According to DFT-PBE, Ho9Tl7 (I-42m) (remark: 4f levels left out) has a theoretical energy band gap of 0.00 eV. At the DFT-r2SCAN level, Os₃ReTh₂ (Cmcm) shows a theoretical energy band gap of 0.00 eV. At the DFT-r2SCAN level, Li2Y3CuGe3 (P-6m2) shows a theoretical energy band gap of 0.00 eV. According to DFT-r2SCAN, Co2IrPd2 (P-6m2) has a theoretical energy band gap of 0.00 eV. According to DFT-r2SCAN, Fe₁₅Ti₂Th₂ (R3̄m) has a theoretical energy band gap of 0.00 eV. According to DFT-HSE06, BiAsTe₃ (R3m) has a theoretical energy band gap of 0.76 eV. At the DD-r2SCANH level, gamma-Be₂BO₃F shows a theoretical energy band gap of 11.06 eV. Experimentally, Cd2BaP2 (P-3m1) has a band gap of 1.51 eV (extrapolated with Varshni's formula, for 0 K, by photoluminescence). At the DFT-HSE06 level, Cd₂BaP₂ (P3̄m1) shows a theoretical energy band gap of 1.54 eV. According to DFT-r2SCAN, PaCl₄F (I4/m) has a theoretical energy band gap of 2.69 eV. According to DFT-HSE06, CsIF₄ (I4/mcm) has a theoretical energy band gap of 4.76 eV. At the DFT-HSE06 level, Ga₂CaSb₂O₇ (R32) shows a theoretical energy band gap of 4.20 eV. At the DFT-HSE06 level, Li₃TeS₃Br (R3m) shows a theoretical energy band gap of 3.10 eV. According to DFT-r2SCAN, W2CrB6 (Cmcm) has a theoretical energy band gap of 0.00 eV. According to DD-RSH-CAM with spin-orbit coupling, BaKAs (P6₃/mmc) has a theoretical energy band gap of 1.27 eV. According to DFT-HSE06, calcium tetraboride (Pnma) has a theoretical energy band gap of 0.26 eV. At the DFT-r2SCAN level, MnCs₅O₄ (P1̄) shows a theoretical energy band gap of 1.08 eV. According to DFT-HSE06, lithium hexahydroxoplatinate(IV) (P3̄) has a theoretical energy band gap of 4.61 eV. At the DFT-HSE06 level, OsLaNaH₆ (F4̄3m) shows a theoretical energy band gap of 3.72 eV. At the DFT-r2SCAN level, PbPdY (P6̄2m) shows a theoretical energy band gap of 0.00 eV. According to r2SCAN+rVV10, MnRbH₃ (P6₃/mmc) has a theoretical energy band gap of 2.05 eV. At the r2SCANh level, ZnLiKCl₄ (I222) shows a theoretical energy band gap of 6.31 eV. According to DFT-HSE06, In₂Ni₇Si₈O₂₆ (P1) has a theoretical energy band gap of 4.95 eV. At the r2SCAN+rVV10 level, Li₇N₂Br (R3m) shows a theoretical energy band gap of 1.94 eV. At the DD-r2SCANH level, sodium silicide (P4̄3n) shows a theoretical energy band gap of 1.51 eV. According to DFT-HSE06, Mg2Cd2SeS3 (P-4m2) has a theoretical energy band gap of 2.65 eV. According to DFT-PBE, double perovskite MoNiBa₂O₆ has a theoretical energy band gap of 1.51 eV. According to DFT-r2SCAN, sodium ditungstate (I4/mmm) has a theoretical energy band gap of 0.95 eV. At the DFT-r2SCAN level, V₂CrO₄ (I4₁md) shows a theoretical energy band gap of 0.75 eV. At the DFT-r2SCAN level, nickel disilicide (Fm3̄m) shows a theoretical energy band gap of 0.00 eV. According to DFT-HSE06, magnesium sulfide (P6₃/mmc) has a theoretical energy band gap of 4.00 eV. According to DFT-HSE06, VLi₃S₄ (P4̄3m) has a theoretical energy band gap of 2.98 eV. Experimentally, BiSbTeSe2 (alloy, R-3m) has a band gap of 0.26 eV (5 K, onset of infrared transmittance). At the DFT-HSE06 level, BiSbTeSe₂ (R3m) shows a theoretical energy band gap of 0.77 eV.